First-principles data

- tetragonal Ni2Pd11Sn3 (P4/mmm, tetragonal): DFT (PBEsol) atomic volume 15 Å^3/atom
- Rb2SrBeH6 (Pmc21): DFT (r2SCAN) atomic volume 17 Å^3/atom
- CuTiSbS4 (P21/m): r2SCAN+rVV10 atomic volume 21 Å^3/atom
- monoclinic Ag3As2 (P2/m, monoclinic): r2SCAN+rVV10 atomic volume 19 Å^3/atom
- tetragonal bismuth (I4/mcm, tetragonal): DFT (PBEsol) atomic volume 31 Å^3/atom [experiment: Bi (R-3m): volume 35.38 Å³/atom (diffraction)]
- orthorhombic SrFe2TeO6 (Cmc2_1, orthorhombic): DFT (r2SCAN) atomic volume 13 Å^3/atom
- orthorhombic BaMn3Se4 (Pnma, orthorhombic): DFT (r2SCAN) atomic volume 28 Å^3/atom
- monoclinic Nb3V2Ge (P2_1/m, monoclinic): DFT (r2SCAN) atomic volume 16 Å^3/atom
- tetragonal CrWO4 (I4_1md, tetragonal): hybrid DFT (HSE06) atomic volume 11 Å^3/atom
- rhombohedral ScTi3Mn8 (R3m, rhombohedral): DFT (r2SCAN) atomic volume 15 Å^3/atom
- cubic BiPt3O4 (Pm-3n, cubic): DFT (PBEsol) atomic volume 13 Å^3/atom
- Al3SbO6 (Cmc21): r2SCAN+rVV10 atomic volume 12 Å^3/atom